According to DFT-r2SCAN, Ti4MoC5 [P63/mmc, No. 194] has a shear modulus of 208 GPa and a tensile modulus of 502 GPa. According to r2SCAN+U, the neutral Mo vacancy in YMoO3 [R-3, No. 148] has a ΔM_tot per vacancy of 0.00 μ_B. At the HSEsol level, In3AlP4 [P-43m] shows a mean atomic volume of 23.7 Å³/atom. At the r2SCAN+rVV10 level, CaZn7O8 [P3m1, No. 156] shows a bulk elastic modulus of 140 GPa. At the the study of a defect (r2SCAN+rVV10, against HSE06's band edges) level, a Co interstitial in W2NCl9 [P21/c, No. 14] shows a ΔH_f of the defect at E_F = E_VBM + E_g/2 in its most favorable growth limit of -0.22 eV and a midgap interstitial formation energy E_form relative to the elemental phase of -1.55 eV. According to DFT-r2SCAN, Ti5Sn2C3 [R-3m, No. 166] has a shear modulus of 114 GPa and a tensile modulus of 277 GPa. According to the study of doping limits (r2SCAN+rVV10, against HSE06's band edges), ordered CaSe0.5S0.5 [R-3m, No. 166] has an n-type Fermi-level limit below E_C of -1.35 eV, a p-type doping limit relative to the valence band maximum of -0.53 eV and a doping limit (lesser of n-type and p-type) of -1.35 eV. According to band alignment in G0W0 (on r2SCAN's bands), a (010) slab of bismutocolumbite (bismuth orthoniobate) (remark: about 2.0 eV more on a face of like energy) has a G₀W₀ ionisation potential (IP) of 6.19 eV, a depth of the G0W0 quasiparticle conduction band edge below the vacuum level of 1.72 eV and a G0W0 hole injection barrier from GaAs at the lowest-energy surface of 0.46 eV. According to r2SCAN+rVV10, the (100) surface of Sc2I3 [C2/m] (remark: about 0.6 eV more on a face of like energy) has an electron affinity at the semilocal level of 3.77 eV and an E_vac − E_VBM (semilocal DFT) of 4.27 eV. According to DD-RSH-CAM with spin-orbit coupling, HfSnO4 [Cmmm, No. 65] has a calculated energy gap of 5.41 eV. According to DFT-r2SCAN, Np2Ni3Si [P63/mmc, No. 194] has a mean atomic volume of 15.2 Å³/atom. At the DFT-r2SCAN level, La3PtSn [Pnma, No. 62] shows a formation energy of -0.97 eV per atom. According to DFT-r2SCAN, Co13Ir2 [P-1, No. 2] (remark: 54% if the elements aren't told apart) has a percentage of total facet area from the dominant form in the equilibrium morphology of 15 %. At the r2SCAN+rVV10 level, the tetraphosphorus octaoxide (130) surface [C2/c, No. 15] shows an E_surf of 0.20 J/m2. At the DFT-r2SCAN level, La2SiAs [Cmcm, No. 63] shows a D_calc of 5.56 g cm⁻³, an energy relative to competing phases of 34 meV/atom, a cohesive energy (E_coh) of 5.14 eV per atom and a Fermi-level density of states of 0.48 per eV per atom. At the r2SCAN+rVV10 level, the cadmium(II) telluride (110) surface (against: water) shows an E_vac − E_VBM (semilocal DFT) of 5.53 eV and an electron affinity at the semilocal level of 4.41 eV. Measurements on it find an ionisation energy of 5.78 eV ((110) face). Measurements on CdTe (cubic, F-43m) find an electron affinity of 4.28 eV. At the r2SCANh level, Cu18Sc17AlO36 [P-3m1, No. 164] shows a formation energy of -2.61 eV per atom. According to DFT-r2SCAN, the PtSi2 (210) surface [Fm-3m, No. 225] has an E_surf of 1.02 J/m2. According to DFT-HSE06, T1-phase sodium metaniobate has a calculated energy gap of 3.14 eV. When NaNbO3 (perovskite, Pbcm) is measured, the band gap is 3.3 eV. According to DFT-r2SCAN, the (10-10) surface of HfN [P63/mmc] (slab: large) has an O adsorption energy (r2SCAN) of -2.846 eV. According to DFT-r2SCAN, the ScPdZn (30-32) surface [P-62m, No. 189] has an E_surf of 1.34 J/m2. According to DFT-r2SCAN, VFe3Al2 [P-3m1, No. 164] has a formation energy of -0.20 eV per atom. At the DFT-r2SCAN level, La3Cu2Si3 [Cmcm, No. 63] shows a D_calc of 5.78 g cm⁻³, an energy relative to competing phases of 47 meV/atom, a cohesive energy (E_coh) of 4.86 eV per atom and a Fermi-level density of states of 0.78 per eV per atom. At the DFT-HSE06 level, chromium(III) oxide chloride [Pmmn, No. 59] shows a calculated energy gap of 3.31 eV. Experiment gives it a band gap of 3.2 eV. According to DFT-r2SCAN, a B interstitial in wurtzite-derived manganese germanium nitride has a change in total cell magnetisation on addition of one boron atom of 1 μ_B. According to DFT-r2SCAN, Sr3Y(BO3)3 [R-3] has a net magnetization of 0.00 Bohr magnetons per atom. At the DFT-r2SCAN level, pyrochlore praseodymium stannate shows a D_calc of 6.90 g cm⁻³ and an energy relative to competing phases of -126 meV/atom. According to DD-RSH-CAM with spin-orbit coupling, BaLaGaO4 [P212121, No. 19] has a calculated energy gap of 6.86 eV. At the DFT-HSE06 level, NaLa(SO4)2 [P-1] shows a calculated lowest direct bandgap of 7.44 eV, a D_calc of 3.85 g cm⁻³ and an energy relative to competing phases of -15 meV/atom. At the DFT-HSE06 level, ZnGaPS [R3m] shows a calculated lowest direct bandgap of 2.85 eV and a calculated band gap including spin-orbit coupling of 2.75 eV. At the r2SCAN+rVV10 level, Al2TeS2 [I41md, No. 109] shows a D_calc of 3.24 g cm⁻³, an energy relative to competing phases of -8 meV/atom and a cohesive energy (E_coh) of 4.25 eV per atom. At the DFT-r2SCAN level, La4Ru [Pbcm, No. 57] shows a net magnetization of 0.00 Bohr magnetons per atom.